Relaxed structures from a DFT study of Fe on Ba's site in BaTiO3 (R3m)

They can include metastable forms and reference structures, such as a clean host or a free molecule. Learned potentials proposed many of the starting structures, and made any amorphous part.

A periodic cell (Ba25FeO78Ti26, charge +1, atomic moments summing to 2.9 μB), relaxed in r2SCAN:
130
Lattice="-2.8399 11.4772 -4.6628 -8.5196 -1.6396 -9.3255 -5.6797 6.5584 9.3255" pbc="T T T"
O -9.921 4.128 -11.558
O -9.961 9.031 -11.476
Ti -11.374 9.816 -10.643
O -8.541 3.31 -9.263
Ba -8.527 8.192 -9.275
O -9.969 5.762 -9.226
O -11.377 8.168 -9.211
O -12.811 10.661 -9.226
O -9.906 10.691 -9.209
O -7.116 10.657 -9.214
O -14.19 13.062 -9.24
Ti -8.534 1.482 -8.227
Ti -11.349 6.566 -8.234
Ti -8.508 11.469 -8.237
Ba -8.524 4.908 -6.977
Ba -11.34 9.83 -6.996
O -8.531 0.019 -6.896
O -9.978 2.472 -6.902
O -7.074 2.49 -6.877
O -11.369 4.885 -6.877
O -5.677 4.901 -6.889
O -12.818 7.394 -6.871
O -9.918 7.387 -6.876
O -7.118 7.385 -6.88
O -8.511 9.806 -6.883
Ba -5.656 9.83 -6.948
O -12.732 12.283 -6.883
O -9.946 12.3 -6.875
Ti -11.339 3.264 -5.92
Ti -5.687 3.266 -5.909
Ti -8.485 8.207 -5.885
Ti -11.304 13.094 -5.89
Ba -8.496 1.627 -4.661
O -5.668 1.621 -4.551
O -9.889 4.109 -4.571
O -7.102 4.113 -4.551
O -4.211 4.138 -4.554
Ba -11.33 6.549 -4.647
Ba -5.675 6.549 -4.637
O -12.776 9.026 -4.562
O -7.094 9.037 -4.555
Ba -14.189 11.456 -4.626
Ba -8.506 11.467 -4.642
O -5.713 11.472 -4.59
O -12.862 13.987 -4.568
O -15.734 14.173 -4.591
O -8.512 6.529 -4.538
O -9.979 9.033 -4.544
O -4.344 8.98 -4.549
O -11.367 11.449 -4.548
O -9.94 13.932 -4.544
Ti -8.468 4.922 -3.571
Ti -11.352 9.839 -3.569
Ti -5.606 9.862 -3.596
Ti -2.825 4.797 -3.481
Ti -14.12 14.685 -3.388
Ba -11.18 3.173 -2.43
Ba -5.655 3.263 -2.306
O -2.838 3.313 -2.257
Ba -14.194 8.138 -2.28
Ba -8.481 8.213 -2.318
Ba -2.842 8.209 -2.316
Ba -11.347 13.092 -2.299
Ba -5.676 13.096 -2.339
O -14.239 13.158 -2.309
O -12.811 15.599 -2.286
O -4.228 0.847 -2.21
O -8.487 3.233 -2.222
O -10.006 5.729 -2.201
O -7.09 5.745 -2.222
O -4.285 5.763 -2.226
O -11.393 8.136 -2.236
O -5.689 8.166 -2.206
O -12.819 10.677 -2.223
O -9.936 10.652 -2.214
O -7.144 10.685 -2.208
O -4.274 10.651 -2.222
O -8.534 13.089 -2.206
O -12.888 5.657 -2.052
Ti -2.775 1.531 -1.195
Ti -11.26 6.623 -1.153
Ti -5.661 6.565 -1.239
Ti -14.215 11.337 -1.15
Ti -8.515 11.478 -1.237
Fe -13.172 4.335 -0.767
Ba -8.489 4.904 0.023
Ba -2.856 4.907 0.024
Ba -11.361 9.843 0.035
Ba -5.677 9.831 0.01
Ba -8.504 14.733 0.027
O -4.305 2.482 0.124
O -1.427 2.511 0.076
O -11.62 4.927 0.072
O -5.7 4.884 0.117
O -9.965 7.326 0.095
O -7.148 7.384 0.128
O -4.25 7.385 0.115
O -12.796 7.481 0.112
O -8.54 9.78 0.125
O -12.766 12.325 0.092
O -9.973 12.311 0.121
O -7.09 12.295 0.129
O -11.384 14.731 0.093
Ti -5.665 3.271 1.099
Ti -11.374 13.108 1.089
Ti -5.658 13.089 1.079
Ti -8.465 8.223 1.151
Ba -5.66 6.55 2.349
Ba -11.385 6.549 2.355
O -9.966 9.017 2.434
O -7.101 9.005 2.438
O -5.687 11.441 2.445
Ba -8.524 11.464 2.369
O -9.901 14 2.414
O -7.155 4.108 2.457
O -4.258 4.109 2.451
O -8.527 6.514 2.46
O -7.121 14.006 2.453
O -8.506 16.55 2.624
Ti -5.652 9.856 3.445
Ti -8.484 4.928 3.469
Ti -8.532 14.633 3.516
Ba -8.532 8.186 4.692
O -8.485 13.182 4.736
O -7.081 5.708 4.78
O -4.289 5.744 4.829
O -5.656 8.159 4.799
O -7.119 10.671 4.775
Ti -5.685 6.559 5.76
O -7.18 7.422 7.033

A periodic cell (Ba11FeO36Ti12, atomic moments summing to 3.8 μB), relaxed in r2SCAN with forces of up to 0.20 eV/Å left:
60
Lattice="-5.6797 6.5584 -4.6628 2.8399 8.198 4.6628 5.6797 6.5584 -4.6628" pbc="T T T"
Ba 0.006 9.861 -6.983
O -2.836 9.793 -6.875
O 2.848 9.784 -6.88
O -1.418 12.29 -6.874
O 1.421 12.291 -6.876
O 0.004 14.765 -6.872
O 1.466 17.239 -6.877
Ti 0 13.117 -5.995
Ti -2.782 8.237 -5.832
Ti 2.78 8.232 -5.841
O -2.835 6.535 -4.567
Ba -0.003 6.548 -4.639
O 2.837 6.525 -4.561
O -4.269 9.037 -4.565
O -1.414 9.013 -4.566
O 1.415 9.012 -4.569
O 4.279 9.031 -4.569
O 0.001 11.426 -4.554
Ba -2.848 11.475 -4.627
Ba 2.842 11.483 -4.644
O -1.435 13.95 -4.575
O 1.455 13.97 -4.56
O 4.229 13.97 -4.552
Ba -0.006 16.4 -4.62
O 2.844 16.421 -4.576
O 1.406 18.863 -4.578
Ti 5.683 9.753 -3.598
Ti 0.002 9.869 -3.516
Ti 2.833 14.705 -3.538
Ba 0.009 3.296 -2.33
Ba -2.852 8.172 -2.319
Ba 2.859 8.184 -2.346
Ba 0.016 13.111 -2.324
O 2.838 13.123 -2.252
Ba 5.673 13.087 -2.321
O -1.392 5.754 -2.224
O 1.396 5.758 -2.23
O 0.003 8.18 -2.226
O -1.432 10.672 -2.243
O 1.432 10.662 -2.243
O 4.213 10.679 -2.222
O -2.829 13.158 -2.157
O 1.387 15.597 -2.229
O 4.295 15.587 -2.223
O -1.444 15.561 -2.143
Ti 0.001 6.54 -1.24
Ti -2.853 11.397 -1.15
Ti 2.853 11.476 -1.208
Ba -0.001 9.837 0.039
O -0.002 4.886 0.102
O 1.441 7.391 0.101
O 2.833 9.835 0.087
O -1.396 12.303 0.086
O 1.389 12.317 0.091
O 4.285 12.314 0.088
Ti 2.847 8.189 1.025
Ti -0.064 13.155 1.06
Ti 5.741 13.156 1.069
O 1.444 8.998 2.519
Fe 2.84 8.199 3.624

A periodic cell (Ba11FeO36Ti12, charge +2, net moment 4 μB), relaxed in HSE06 with forces of up to 0.11 eV/Å left:
60
Lattice="-5.6797 6.5584 -4.6628 2.8399 8.198 4.6628 5.6797 6.5584 -4.6628" pbc="T T T"
Ba 0.029 9.862 -6.958
O 2.789 9.888 -6.995
O -2.885 9.776 -6.895
O -1.457 12.296 -6.899
O -0.024 14.765 -6.887
O 1.473 17.289 -6.872
O 1.374 12.331 -6.837
Ti -0.016 13.13 -6.052
Ti -2.702 8.306 -5.815
O -3.164 6.546 -4.627
O 2.795 6.537 -4.614
O -1.471 8.958 -4.57
O 4.235 9.07 -4.618
Ba -2.829 11.467 -4.642
Ba 2.863 11.471 -4.65
Ba 0.023 16.374 -4.639
O 2.88 16.462 -4.556
O 1.36 9.032 -4.543
O -0.027 11.385 -4.55
O 1.505 14.014 -4.548
O 4.231 13.987 -4.549
Ti 5.658 9.754 -3.672
Ti 2.905 14.703 -3.562
Ti 0.124 9.859 -3.527
Ti -2.719 4.831 -3.379
Ba 0.199 13.014 -2.48
Ba 2.867 8.195 -2.37
Ba 0.041 3.248 -2.3
O -1.464 5.763 -2.308
Ba -2.873 8.179 -2.331
O 1.423 10.637 -2.255
O 2.867 13.096 -2.254
Ba 5.715 13.086 -2.329
O 1.348 5.769 -2.224
O -0.018 8.143 -2.2
O -1.473 10.738 -2.187
O 4.209 10.68 -2.207
O 1.325 15.587 -2.191
O 4.282 15.614 -2.217
O -2.8 13.289 -2.003
O -1.556 15.448 -2.017
Ti 0.065 6.553 -1.243
Ti -2.854 11.321 -1.167
Ti 2.974 11.495 -1.21
Ti 5.748 16.244 -1.213
Fe -1.845 14.191 -0.752
Ba 0.029 9.827 -0.004
Ba 2.87 14.75 0
O 1.383 2.549 0.101
O -0.045 4.898 0.084
O 1.45 7.361 0.114
O 2.858 9.813 0.129
O 4.228 12.302 0.07
O 6.996 12.281 0.123
O 1.297 12.369 0.081
O -1.559 12.595 0.05
O 4.21 7.406 0.161
Ti 2.829 8.207 1.033
Ti 5.783 13.15 1.055
O 1.325 9.07 2.368

A periodic cell (Ba11FeO36Ti12, charge +1, net moment 3 μB), relaxed in HSE06 with forces of up to 0.25 eV/Å left:
60
Lattice="-5.6797 6.5584 -4.6628 2.8399 8.198 4.6628 5.6797 6.5584 -4.6628" pbc="T T T"
Ba 0.03 9.869 -6.979
O 2.793 9.893 -6.983
O -2.884 9.776 -6.884
O -0.03 14.777 -6.884
O 1.477 17.291 -6.86
O 1.368 12.334 -6.808
Ti -0.027 13.134 -6.052
Ti -2.722 8.266 -5.831
Ba 2.851 11.478 -4.653
O 2.781 6.541 -4.61
O -3.097 6.557 -4.598
O -1.466 8.966 -4.567
O 4.23 9.084 -4.61
Ba -2.837 11.47 -4.638
Ba 0.022 16.373 -4.63
O 2.879 16.453 -4.557
O 1.355 9.033 -4.544
O -0.034 11.386 -4.548
O -1.462 13.959 -4.517
O 1.5 14.015 -4.549
O 4.229 13.991 -4.548
Ti 5.66 9.756 -3.656
Ti 2.901 14.726 -3.571
Ti 0.098 9.845 -3.542
Ti -2.747 4.84 -3.422
Ba 0.198 13.023 -2.473
Ba 2.857 8.198 -2.356
O -1.456 5.764 -2.297
Ba -2.88 8.173 -2.349
Ba 5.735 13.092 -2.331
O 4.212 5.739 -2.231
O 1.344 5.771 -2.22
O -0.019 8.146 -2.205
O 1.423 10.637 -2.249
O -1.47 10.718 -2.196
O 4.212 10.682 -2.202
O 2.871 13.092 -2.245
O 1.344 15.597 -2.197
O 4.274 15.612 -2.219
O -1.532 15.484 -2.054
O -2.813 13.255 -2.041
Ti 0.047 6.543 -1.238
Ti -2.832 11.36 -1.183
Ti 2.956 11.486 -1.213
Ti 5.743 16.259 -1.213
Fe -1.784 14.159 -0.784
Ba 0.031 9.827 -0.003
Ba 2.853 14.751 -0.004
O 1.38 2.575 0.11
O -0.055 4.911 0.084
O 1.457 7.369 0.116
O 2.858 9.807 0.13
O 4.225 12.302 0.073
O 6.979 12.273 0.13
O 1.317 12.357 0.095
O -1.53 12.535 0.076
Ti 2.857 8.192 1.059
Ti 5.766 13.143 1.055
O 1.311 9.081 2.369
Ba 2.882 11.43 2.358

A periodic cell (Ba11FeO36Ti12, net moment 4 μB), relaxed in HSE06 with forces of up to 0.17 eV/Å left:
60
Lattice="-5.6797 6.5584 -4.6628 2.8399 8.198 4.6628 5.6797 6.5584 -4.6628" pbc="T T T"
Ba 0.019 9.864 -7.002
O -2.853 9.77 -6.869
O 2.818 9.854 -6.931
O -1.448 12.31 -6.876
O -0.027 14.773 -6.879
O 1.476 17.268 -6.867
O 1.367 12.329 -6.838
Ti -0.032 13.129 -6.033
Ba 2.847 11.471 -4.673
Ba 0.01 16.403 -4.657
O 2.79 6.553 -4.593
O 4.239 9.076 -4.59
O 2.857 16.416 -4.551
O -2.961 6.53 -4.547
O -1.427 8.998 -4.549
O 1.351 9.049 -4.535
O -0.026 11.414 -4.542
O -1.454 13.962 -4.535
O 1.478 13.997 -4.539
O 4.228 13.977 -4.545
Ti 5.653 9.753 -3.651
Ti 0.011 9.827 -3.595
Ti 2.872 14.747 -3.6
Ba -2.87 8.17 -2.353
Ba 2.84 8.192 -2.366
Ba 0.086 13.064 -2.398
Ba 5.713 13.099 -2.331
O -1.424 5.761 -2.248
O 1.364 5.77 -2.213
O -0.012 8.156 -2.201
O -1.462 10.696 -2.202
O 1.46 10.677 -2.211
O 4.219 10.681 -2.21
O 2.849 13.091 -2.227
O 1.372 15.598 -2.202
O 4.294 15.618 -2.217
O -2.826 13.173 -2.115
O -1.448 15.543 -2.122
Ti 0.01 6.529 -1.268
Ti 2.897 11.471 -1.263
Ti 5.741 16.318 -1.256
Ti -2.837 11.408 -1.228
Ti 0.059 16.42 -1.223
Fe -2.011 14.288 -0.603
Ba 2.831 4.908 0.004
Ba 0.014 9.829 -0.012
Ba 2.85 14.74 -0.004
O 1.381 2.522 0.114
O -0.02 4.896 0.105
O 1.463 7.383 0.124
O 2.86 9.805 0.126
O 1.363 12.333 0.118
O 4.285 12.321 0.114
O 7.037 12.303 0.119
O -1.444 12.416 0.115
Ti 5.746 13.162 1.016
Ti 2.858 8.185 1.06
Ti 0.056 13.043 1.155
Ba 2.873 11.448 2.346
O 1.353 9.066 2.394

A periodic cell (Ba11FeO36Ti12, charge -1, net moment 1 μB), relaxed in HSE06 with forces of up to 0.27 eV/Å left:
60
Lattice="-5.6797 6.5584 -4.6628 2.8399 8.198 4.6628 5.6797 6.5584 -4.6628" pbc="T T T"
Ba 0.034 9.853 -6.96
O 2.781 9.872 -6.987
O -2.878 9.783 -6.9
O 1.463 17.301 -6.869
O 1.397 12.31 -6.823
O -0.013 14.723 -6.84
Ti 0.088 13.154 -5.945
Ti -2.774 8.242 -5.817
Ti 2.999 8.157 -5.786
O 4.139 9.032 -4.684
Ba 2.879 11.478 -4.65
O -3.005 6.547 -4.582
O 2.774 6.537 -4.613
O -1.459 8.97 -4.596
O 1.355 9.007 -4.59
O -0.032 11.384 -4.558
Ba -2.81 11.464 -4.648
O 1.425 13.947 -4.593
O 4.205 13.999 -4.592
Ba 0.026 16.388 -4.602
O 2.832 16.422 -4.571
Ti 3.01 5.001 -3.528
Ti 0.119 9.789 -3.512
Ti 5.752 9.793 -3.509
Ti 2.943 14.809 -3.548
Ba 0.187 13.016 -2.457
Ba -2.834 8.175 -2.351
Ba 0.046 3.227 -2.275
O -1.438 5.765 -2.31
O 1.366 5.778 -2.256
O -0.027 8.207 -2.265
Ba 2.881 8.194 -2.329
O 1.41 10.607 -2.285
Ba 5.727 13.152 -2.315
O 4.163 15.546 -2.305
O 4.2 5.717 -2.24
O -1.494 10.726 -2.196
O 4.238 10.661 -2.239
O 2.849 13.041 -2.25
O 1.322 15.578 -2.224
O -2.847 13.215 -2.104
O -1.515 15.521 -2.117
Ti 0.035 6.472 -1.211
Ti -2.829 11.438 -1.203
Ti 2.995 11.506 -1.182
Fe -1.804 14.166 -0.766
O -0.039 5.03 -0.006
Ba 0.048 9.821 0.001
O 4.196 12.271 0.037
Ba 2.854 14.749 -0.001
O 1.428 2.57 0.092
O 1.463 7.396 0.101
O 4.208 7.393 0.147
O 2.86 9.805 0.118
O 1.327 12.327 0.079
O 6.992 12.282 0.128
O -1.497 12.447 0.094
Ti 2.87 8.189 1.093
Ti 0.058 13.044 1.181
O 1.293 9.079 2.356

A periodic cell (Ba11FeO36Ti12, charge -1, net moment 3 μB), relaxed in HSE06 with forces of up to 0.13 eV/Å left:
60
Lattice="-5.6797 6.5584 -4.6628 2.8399 8.198 4.6628 5.6797 6.5584 -4.6628" pbc="T T T"
Ba 0.05 9.862 -6.965
O 2.802 9.865 -6.981
O -2.872 9.791 -6.916
O 1.467 17.283 -6.871
O 1.386 12.314 -6.847
O -0.017 14.719 -6.845
Ti 0.115 13.166 -5.901
Ti 3.011 8.156 -5.774
Ti -2.745 8.253 -5.828
Ba 0.018 6.56 -4.651
O 4.16 9.023 -4.67
O -2.966 6.54 -4.589
O 2.785 6.542 -4.608
O -1.467 8.968 -4.622
O 1.362 9.017 -4.589
O -0.04 11.398 -4.558
Ba -2.804 11.46 -4.642
Ba 2.867 11.497 -4.646
O 1.387 13.927 -4.6
O 4.192 13.987 -4.586
Ba 0.037 16.39 -4.613
O 2.831 16.41 -4.57
Ti 3.031 5.007 -3.515
Ti 0.136 9.823 -3.497
Ti 5.741 9.773 -3.522
Ti 2.949 14.807 -3.524
Ba -2.817 8.171 -2.354
Ba 0.1 13.066 -2.389
Ba 0.057 3.235 -2.289
O 4.197 5.714 -2.253
O -1.434 5.755 -2.311
O 1.368 5.774 -2.258
O -0.021 8.2 -2.271
Ba 2.887 8.188 -2.318
O 1.39 10.608 -2.291
O 2.827 13.058 -2.253
Ba 5.738 13.136 -2.317
O 4.174 15.538 -2.31
O -1.487 10.697 -2.207
O 4.221 10.667 -2.25
O -1.505 15.533 -2.172
O 1.34 15.581 -2.24
O -2.851 13.173 -2.132
Ti 0.048 6.474 -1.208
Ti -2.823 11.423 -1.214
Ti 2.99 11.527 -1.181
Fe -1.984 14.289 -0.629
O -0.034 5.018 -0.008
Ba 0.04 9.818 0.002
O 4.2 12.266 0.019
O 1.405 2.523 0.077
O 1.447 7.392 0.093
O 4.194 7.389 0.126
O 2.849 9.8 0.102
O 1.353 12.312 0.081
O 7.02 12.304 0.121
O -1.469 12.412 0.091
Ti 2.873 8.199 1.084
Ti 0.08 13.032 1.182
O 1.32 9.06 2.383

A periodic cell (Ba11FeO36Ti12, charge -2), relaxed in HSE06 with forces of up to 0.16 eV/Å left:
60
Lattice="-5.6797 6.5584 -4.6628 2.8399 8.198 4.6628 5.6797 6.5584 -4.6628" pbc="T T T"
O -2.872 9.723 -6.864
O 2.873 9.754 -6.869
O -1.412 12.24 -6.867
O 1.426 12.241 -6.895
O 1.457 17.175 -6.873
O 0 14.687 -6.829
Ti -0.007 13.075 -6.012
Ba 2.855 11.453 -4.676
O -2.79 6.483 -4.573
O 2.8 6.48 -4.553
O 0.005 11.41 -4.56
O -1.465 13.926 -4.559
O 1.468 13.892 -4.582
O 1.393 18.782 -4.569
O -4.189 8.899 -4.461
O 4.29 8.878 -4.543
O -1.368 9.007 -4.54
O 1.405 9.018 -4.531
O 4.263 13.905 -4.542
O 2.855 16.3 -4.54
Ti 5.677 9.745 -3.606
Ti -0.018 9.819 -3.602
Ti 2.755 14.743 -3.567
Ba -2.83 8.169 -2.289
Ba 2.846 8.155 -2.336
O 4.215 10.615 -2.253
O -2.859 12.978 -2.303
Ba -0.032 13.097 -2.341
Ba 5.682 13.081 -2.343
O 1.434 15.493 -2.3
Ba 2.817 17.97 -2.336
O -1.384 5.801 -2.205
O 1.39 5.8 -2.194
O 0.006 8.182 -2.203
O -1.44 10.645 -2.222
O 1.461 10.653 -2.227
O 2.856 13.035 -2.238
O -1.474 15.457 -2.194
O 4.364 15.56 -2.201
Ti -2.864 11.505 -1.284
Ti 2.813 11.463 -1.276
Ti -0.018 6.598 -1.237
Ti -0.195 16.38 -1.174
Ti 5.743 16.366 -1.247
Fe 0.107 1.502 -0.884
Ba 2.824 4.903 -0.02
Ba -0.014 9.834 0.006
Ba 5.661 9.823 0.005
O 1.373 12.295 0.038
Ba 2.828 14.743 -0.031
O 0.016 4.789 0.098
O 1.429 7.393 0.139
O 2.843 9.773 0.12
O -1.389 12.244 0.094
O 4.338 12.302 0.068
Ti 5.776 13.137 1.009
Ti -0.134 13.153 1.021
Ti 2.838 8.187 1.099
Ba 2.833 11.727 2.149
O 1.494 8.987 2.509

A periodic cell (Ba11FeO36Ti12, charge -2, net moment 2 μB), relaxed in HSE06 with forces of up to 0.18 eV/Å left:
60
Lattice="-5.6797 6.5584 -4.6628 2.8399 8.198 4.6628 5.6797 6.5584 -4.6628" pbc="T T T"
O -2.828 9.777 -6.916
O 2.846 9.764 -6.88
O -1.405 12.263 -6.865
O 1.428 12.262 -6.903
O 1.479 17.209 -6.865
O -0.009 14.704 -6.84
Ti 0.011 13.083 -6.01
Ba 2.862 11.48 -4.665
O -2.768 6.482 -4.589
O -4.339 8.852 -4.616
O 4.267 8.857 -4.632
O -1.351 9.026 -4.553
O 1.421 9.025 -4.561
O 0.013 11.415 -4.563
O -1.456 13.93 -4.577
O 1.472 13.902 -4.603
O 4.269 13.918 -4.573
O 2.866 16.326 -4.57
Ba -0.004 16.391 -4.633
O 1.39 18.81 -4.58
O 2.79 6.473 -4.542
Ti -0.004 9.836 -3.585
Ti 2.77 14.776 -3.57
Ti 5.658 9.868 -3.472
Ba 0.01 3.401 -2.394
Ba 2.845 8.155 -2.362
Ba -0.025 13.125 -2.352
Ba 2.84 18.02 -2.371
Ba -2.859 8.191 -2.345
O -2.851 13.011 -2.284
Ba 5.689 13.14 -2.329
O 1.496 15.489 -2.339
O -1.391 5.763 -2.223
O 1.377 5.765 -2.194
O 0.005 8.165 -2.227
O 4.193 10.647 -2.192
O -1.428 10.664 -2.241
O 1.436 10.66 -2.227
O 2.851 13.039 -2.227
O 4.332 15.566 -2.226
Ti -2.84 11.517 -1.274
Ti 2.821 11.469 -1.256
Ti -0.039 6.575 -1.227
Ti 0.02 16.405 -1.182
Ti 5.668 16.411 -1.22
Fe 0.006 0.968 -0.657
Ba 2.808 4.901 -0.024
Ba -0.009 9.817 -0.007
Ba 2.865 14.732 -0.009
O -0.01 4.864 0.102
O 1.44 7.386 0.114
O 2.832 9.781 0.114
O -1.361 12.261 0.083
O 1.393 12.29 0.102
O 4.3 12.293 0.112
Ti -0.073 13.139 1.024
Ti 5.755 13.109 1.039
Ti 2.867 8.185 1.064
O 4.141 8.918 2.438
O 1.43 8.976 2.494

A periodic cell (Ba11FeO36Ti12, charge -1, net moment 3 μB), relaxed in HSE06 with forces of up to 0.15 eV/Å left:
60
Lattice="-5.6797 6.5584 -4.6628 2.8399 8.198 4.6628 5.6797 6.5584 -4.6628" pbc="T T T"
Ba 0.037 9.886 -6.97
O 2.805 9.925 -6.994
O -2.873 9.776 -6.89
O 1.376 12.342 -6.861
O -0.011 14.794 -6.882
O 1.455 17.279 -6.866
Ti 0.106 13.204 -5.931
Ti -2.728 8.231 -5.835
O -2.983 6.569 -4.599
Ba 0.01 6.554 -4.64
O -1.467 8.949 -4.616
O 1.383 9.006 -4.595
O 4.281 9.109 -4.559
O -0.036 11.379 -4.558
Ba -2.818 11.474 -4.642
Ba 2.872 11.506 -4.641
O 1.351 13.925 -4.632
O 4.184 13.974 -4.572
Ba 0.016 16.397 -4.611
O 2.823 16.402 -4.574
O 2.779 6.492 -4.541
Ti 5.679 9.761 -3.605
Ti 3.029 5.013 -3.509
Ti 0.133 9.854 -3.513
Ti 2.954 14.809 -3.505
Ba -2.818 8.177 -2.355
Ba 0.098 13.069 -2.405
Ba 0.037 3.224 -2.289
O -1.411 5.761 -2.272
Ba 2.88 8.197 -2.325
O 1.355 10.59 -2.308
O 2.812 13.064 -2.255
Ba 5.743 13.132 -2.299
O 4.167 15.538 -2.318
O 1.347 15.573 -2.251
O 1.366 5.744 -2.221
O 4.209 5.729 -2.223
O -0.009 8.145 -2.232
O -1.488 10.68 -2.214
O 4.207 10.682 -2.214
O -1.505 15.537 -2.164
O -2.845 13.152 -2.128
Ti 0.039 6.501 -1.233
Ti -2.844 11.41 -1.219
Ti 2.995 11.537 -1.156
Ti 5.762 16.345 -1.159
Fe -1.999 14.293 -0.641
Ba 0.029 9.825 -0.001
O 4.186 12.268 0.039
O 1.382 2.556 0.116
O -0.022 4.952 0.09
O 1.436 7.383 0.103
O 4.186 7.406 0.121
O 2.823 9.81 0.096
O 1.349 12.327 0.072
O 7.027 12.281 0.131
O -1.464 12.423 0.089
Ti 2.836 8.218 1.089
Ti 0.055 13.021 1.175
O 1.347 9.046 2.357

A periodic cell (Ba11FeO36Ti12, charge +2, net moment 4 μB), relaxed in DD-RSH-CAM with forces of up to 0.12 eV/Å left:
60
Lattice="-5.6797 6.5584 -4.6628 2.8399 8.198 4.6628 5.6797 6.5584 -4.6628" pbc="T T T"
Ba 0.032 9.86 -6.957
O 2.794 9.888 -6.992
O -2.882 9.771 -6.888
O -0.028 14.759 -6.892
O 1.482 17.289 -6.864
O 1.361 12.336 -6.837
Ti -0.028 13.132 -6.062
Ti -2.701 8.307 -5.816
Ba 2.856 11.472 -4.652
O -3.144 6.545 -4.62
O 2.797 6.535 -4.618
O -1.472 8.963 -4.569
O 4.236 9.067 -4.62
Ba -2.835 11.466 -4.648
Ba 0.023 16.377 -4.645
O 2.882 16.459 -4.556
O 1.352 9.034 -4.534
O -0.032 11.377 -4.542
O 1.515 14.025 -4.537
O 4.229 13.988 -4.544
Ti 5.652 9.753 -3.679
Ti 2.91 14.71 -3.564
Ti 0.118 9.856 -3.528
Ti -2.716 4.831 -3.379
Ba 0.199 13.018 -2.487
Ba 2.859 8.197 -2.373
Ba 0.044 3.249 -2.307
O -1.465 5.764 -2.302
Ba -2.873 8.18 -2.332
O 1.425 10.644 -2.252
Ba 5.715 13.08 -2.336
O 4.225 5.742 -2.243
O 1.34 5.772 -2.222
O -0.02 8.138 -2.197
O -1.477 10.733 -2.18
O 4.203 10.682 -2.206
O 2.867 13.092 -2.248
O 1.328 15.597 -2.183
O 4.292 15.615 -2.216
O -2.797 13.275 -2.013
O -1.542 15.454 -2.029
Ti 0.059 6.554 -1.247
Ti -2.851 11.32 -1.167
Ti 2.971 11.495 -1.218
Ti 5.751 16.245 -1.217
Fe -1.861 14.2 -0.737
Ba 0.033 9.825 -0.006
Ba 2.873 14.754 -0.002
O 1.373 2.544 0.102
O -0.045 4.887 0.085
O 1.451 7.364 0.114
O 2.859 9.808 0.131
O 4.238 12.305 0.068
O 6.998 12.288 0.126
O 1.301 12.371 0.095
O -1.544 12.58 0.058
O 4.202 7.408 0.155
Ti 2.827 8.206 1.027
Ti 5.779 13.151 1.045
O 1.327 9.067 2.374

A periodic cell (Ba11FeO36Ti12, net moment 4 μB), relaxed in DD-RSH-CAM with forces of up to 0.12 eV/Å left:
60
Lattice="-5.6797 6.5584 -4.6628 2.8399 8.198 4.6628 5.6797 6.5584 -4.6628" pbc="T T T"
Ba 0.022 9.864 -7.005
O -2.851 9.761 -6.864
O 2.825 9.852 -6.929
O -0.034 14.767 -6.88
O 1.488 17.27 -6.861
O 1.349 12.336 -6.834
Ti -0.047 13.133 -6.038
Ba 2.834 11.473 -4.67
Ba 0.015 16.401 -4.66
O 2.793 6.552 -4.597
O 4.24 9.077 -4.59
O 2.863 16.41 -4.551
O -2.951 6.522 -4.544
O -1.431 9.001 -4.547
O 1.341 9.052 -4.529
O -0.035 11.404 -4.536
O 1.488 14.005 -4.535
O 4.221 13.978 -4.542
Ti 5.645 9.752 -3.652
Ti 0.001 9.823 -3.599
Ti 2.873 14.753 -3.6
Ba -2.876 8.166 -2.358
Ba 2.829 8.2 -2.366
Ba 0.093 13.069 -2.407
Ba 5.72 13.099 -2.346
O -1.421 5.759 -2.243
O 1.351 5.775 -2.212
O 4.226 5.758 -2.217
O -0.019 8.147 -2.2
O -1.464 10.694 -2.198
O 1.461 10.681 -2.204
O 4.214 10.685 -2.207
O 2.853 13.085 -2.219
O 1.373 15.602 -2.195
O 4.306 15.619 -2.219
O -2.814 13.163 -2.117
O -1.437 15.539 -2.122
Ti 0.003 6.531 -1.269
Ti 2.891 11.472 -1.269
Ti 5.743 16.324 -1.262
Ti -2.833 11.412 -1.228
Ti 0.058 16.418 -1.226
Fe -2.014 14.288 -0.592
Ba 2.825 4.908 -0.005
Ba 0.026 9.82 -0.011
Ba 2.856 14.748 -0.013
O 1.367 2.514 0.116
O -0.022 4.88 0.103
O 1.471 7.383 0.127
O 4.222 7.405 0.127
O 2.867 9.8 0.13
O 1.361 12.338 0.128
O 4.296 12.326 0.108
O 7.038 12.316 0.12
O -1.43 12.411 0.117
Ti 5.745 13.17 1.01
Ti 2.858 8.187 1.057
Ti 0.055 13.049 1.153
Ba 2.883 11.444 2.335
O 1.358 9.066 2.404
